Heusler GaTaRu<sub>2</sub> in Fm-3m by r2SCAN+rVV10 → formation enthalpy -0.7 eV per atom
SiHBr in Pnma by r2SCAN+rVV10 → density ρ 2.80 g cm⁻³, signed distance to the hull of all other phases (positive above) 48 meV per atom, atomisation energy per atom 3.21 eV per atom
silver bismuth sulphide in C2/c by r2SCAN, of the electrons alone, at long wavelengths → optical refractive index 3.418, linear birefringence 0.406
Bi<sub>2</sub>BaO<sub>4</sub> in C2/m by r2SCAN meta-GGA → volume per atom 22 A^3/atom
MgLi<sub>2</sub>I<sub>4</sub> in I-42m by r2SCAN, of the electrons alone, at long wavelengths → linear birefringence 0.003, optical refractive index 1.793
In2HSe3I in Cm, element: Se by r2SCAN meta-GGA → average Se 3d5/2 screening shift 0.77 eV
CoYSi in Pnma by r2SCAN meta-GGA → density ρ 5.80 g cm⁻³, signed distance to the hull of all other phases (positive above) 41 meV per atom, atomisation energy per atom 5.17 eV per atom, electronic density of states at the Fermi level N(E<sub>F</sub>) 0.70 per eV per atom
Ag<sub>6</sub>Sr<sub>5</sub>Te<sub>2</sub> in R-3m by r2SCAN+rVV10 → volume per atom 29 A^3/atom
zinc-blende cobaltous oxide by r2SCAN meta-GGA → volume per atom 11 A^3/atom [experiment: CoO (Fm-3m): volume = 9.68 Å³/atom (diffraction)]
HfKSe<sub>2</sub> in P6<sub>3</sub>/mmc by r2SCAN meta-GGA → spin polarization of the current (negative for minority spin) 0.0 %, ω<sub>p</sub>,min over all directions 1.23 eV, maximum plasma frequency over all directions 4.46 eV, ρλ 21.2 10⁻¹⁶ Ω m², resistivity times electron mean free path along the axis where the product is smallest 14.7 10⁻¹⁶ Ω m², worst-axis ρλ product 190.9 10⁻¹⁶ Ω m²
CaNbAsSe in P63mc by HSE06 hybrid DFT → formation enthalpy -1.2 eV per atom
CaNi2Si2 in I4/mmm by r2SCAN meta-GGA → spectral width of the hyperbolic region 0.00 eV, color coordinate L* 72, minimum plasma energy over polarizations 5.46 eV, Q<sub>LSP</sub> (−ε′/ε″) at 633 nm 0.35, difference in %R between polarizations (λ = 633 nm) 14 points, intermediate-to-maximum principal plasma frequency ratio 1
MoLiN<sub>2</sub> in R3m by PBEsol, at 300 K with vibrations → atomic volume at room temperature with phonon contributions (PBEsol) 9.63 A^3/atom
In<sub>3</sub>Hf<sub>10</sub>Sb<sub>3</sub> in P-62m by r2SCAN meta-GGA → density ρ 11.91 g cm⁻³, signed distance to the hull of all other phases (positive above) 19 meV per atom, atomisation energy per atom 5.31 eV per atom, electronic density of states at the Fermi level N(E<sub>F</sub>) 0.45 per eV per atom
ScTeCl in Pmmn by HSE06 hybrid DFT → calculated direct gap E<sub>g</sub>^dir 1.39 eV
Sr<sub>2</sub>H<sub>2</sub>ICl in P4mm by r2SCAN meta-GGA → formation enthalpy -1.6 eV per atom